DFT results

Hg2SSe [Cm], +1.2% biaxial strain in the (001) plane by LDA => E(ε) − E(0) 1.477 meV/atom, mean in-plane stress σ∥ (positive = tensile) 0.747 GPa
monoclinic ordered CdSe₀.₂₅Te₀.₇₅ [Cc] by GGA-PBEsol => volumetric mass density 5.792 g/cm3, average nearest-neighbour interatomic distance 2.727 Å, cell parameter a 9.027 Å, unit cell dimension b 15.66 Å, cell parameter along the c axis 8.664 Å, conventional unit cell angle β 121.4 °
rhombohedral Sb₂SSeTe [R3m], +1.5% biaxial strain in the (0001) plane by PBE+D3 => electron effective mass 0.19 m₀
hexagonal Ti₄ZnPbC₂ [P6̄m2], -3% uniaxial strain along [11-20] by GGA-PBE => average volume per atom 14.6 Å³/atom
cubic K₂CuBiBr₆ [Fm3̄m] by GGA-PBE => hole effective mass (harmonic mean over directions) 0.413 m₀
orthorhombic LiCuSi₂ [Cmcm] by GGA-PBEsol => N(E) within ~0.2 eV of EF 0.207 states/eV per atom
LiAsSe2 [P4/mmm] by GGA-PBEsol => average volume per atom 19.2 Å³/atom; vs experiment: LiAsSe2 (Cc): volume = 21.74 Å³/atom (100 K, diffraction)
tetragonal Ba₂VNbO₆ [P4/mmm], +0.75% uniaxial strain along [001] by MS2 (remark: doubtful) => largest on-site spin moment 1.619 Bohr magnetons
manganese metagermanate ilmenite, -1% uniaxial strain along [0001] by rigid-ion Morse (force field) => average volume per atom 10.5 Å³/atom; vs experiment: unstrained MnGeO3 (Pbca): volume = 12.07 Å³/atom (diffraction)
niobium disulfide, 2D slab by GGA-PBE => work function φ 5.31 eV
rhombohedral Hg₂Zn₃S₃Se₂ [R3m] by revTPSS (remark: doubtful: it includes the strain energy of another functional's geometry) => enthalpy of formation -0.42 eV per atom
MgPbHfTiO6 [F-43m] by GGA-PBE (remark: doubtful) => hole effective mass (harmonic mean over directions) 1.236 m₀
hexagonal ordered Hf₀.₅Zr₀.₅N [P6̄m2], +1.6% biaxial strain in the (0001) plane by LDA => cell parameter a 3.172 Å, cell parameter along the c axis 5.341 Å, volumetric mass density 10.62 g/cm3, average nearest-neighbour interatomic distance 2.261 Å, shortest Zr–neighbor distance in the first coordination shell 2.278 Å, distance from Zr to its farthest first-shell neighbor 2.278 Å
hexagonal W₄GaAlC₂ [P6̄m2], +1% uniaxial strain along [0001] by CHGNet 0.3.0 (machine-learned potential) => E(ε) − E(0) 0.240 meV/atom, axial stress under uniaxial loading (tensile positive) 0.599 GPa
PdNb₂S₆, 2D slab, +3.6% biaxial strain in its plane by PET-OMAD-S (machine-learned potential) => E(ε) − E(0) 25.65 meV/atom, mean normal membrane stress (tension positive) 3.313 N/m
W3GePb5 [Fmm2] by GGA-PBE => enthalpy of formation 0.88 eV per atom
monoclinic RuPtNi₂Al₈ [C2] by GGA-PBE => volumetric mass density 5.706 g/cm3, average nearest-neighbour interatomic distance 2.532 Å, cell parameter a 7.859 Å, unit cell dimension b 5.978 Å, cell parameter along the c axis 7.866 Å, conventional unit cell angle β 97.59 °
hexagonal Rb₆AuCuO₂ [P6̄m2], +2.4% biaxial strain in the (0001) plane by GGA-PBEsol => strain along the (0001) plane normal -0.211 %
beta-silicon nitride, +3.6% uniaxial strain along [1-100], other dimensions held by GGA-PBEsol (remark: doubtful) => electron effective mass 0.69 m₀; vs experiment: Si3N4 (amorphous): electron mass = 0.5 m_e (film, approximate value)
orthorhombic titanium orthosilicate [Cmmm] by GGA-PBE => electron effective mass 0.81 m₀
orthorhombic ScTiGa₂ [Pmm2] by PET-OMAD-S (machine-learned potential) (remark: without LO-TO splitting) => highest-frequency Γ mode without LO–TO splitting 279 cm⁻¹
orthorhombic Hf₃Co₂Si₃ [Cmcm] by PW91 => N(E) within ~0.4 eV of EF 0.713 states/eV per atom
hexagonal CsVI₃ [P6₃/mmc], no spin by rSCAN (remark: doubtful: it includes the strain energy of another functional's geometry) => ΔE with respect to the FM-initialized state 2119 meV per V atom
trigonal ordered Mg₀.₂₅Zn₀.₇₅O [P3m1], -2.4% biaxial strain in the (0001) plane by GGA-PBE => E(ε) − E(0) 9.940 meV/atom, mean in-plane stress σ∥ (positive = tensile) -5.337 GPa
cubic tetramanganese nitride [Pm3̄m] by r²SCAN+rVV10 => total magnetic moment per atom 2.78 μ_B/atom; vs experiment: saturation moment per atom = 0.2 μB (0 K)
AgCrS2 [R3m], -2% uniaxial strain along [0001] by r²SCAN => total magnetic moment per atom 0.75 μ_B/atom
sudburyite (palladium antimonide) by GGA-PBEsol => wavenumber of the lowest-lying optical phonon at the Brillouin zone centre (negative if imaginary) 84.69 cm⁻¹
cubic WCo₂Al [Fm3̄m], spins alternating (001) planes by LDA => N(E) within ~0.4 eV of EF 1.096 states/eV per atom, largest on-site spin moment 0.166 Bohr magnetons
monoclinic zirconia [C2/m] by r²SCAN => volumetric mass density 4.584 g/cm3, average nearest-neighbour interatomic distance 2.008 Å, cell parameter a 13.27 Å, unit cell dimension b 3.987 Å, cell parameter along the c axis 7.063 Å, conventional unit cell angle β 107.2 °; vs experiment: ZrO2 (phase not stated): density = 5.73 g/cm³ (298 K)
Hg4SSe2Te [P3m1] by LDA => enthalpy of formation -0.21 eV per atom
rhombohedral TiCu [R3̄m] by LDA => N(E) within ~0.2 eV of EF 0.973 states/eV per atom, mean carrier speed at the Fermi energy 3.696 10⁵ m/s
layered alpha-lithium aluminate, -0.5% uniaxial strain along [0001] by GGA-PBEsol => cell parameter a 2.804 Å, cell parameter along the c axis 14.12 Å, volumetric mass density 3.416 g/cm3, average nearest-neighbour interatomic distance 1.960 Å, shortest O–neighbor distance in the first coordination shell 1.914 Å, distance from O to its farthest first-shell neighbor 2.096 Å; vs experiment: unstrained LiAlO2 (α, NaHF2 type, R-3m): a = 2.801, c = 14.214 Å; unstrained LiAlO2 (α, R-3m): density = 3.401 g/cm³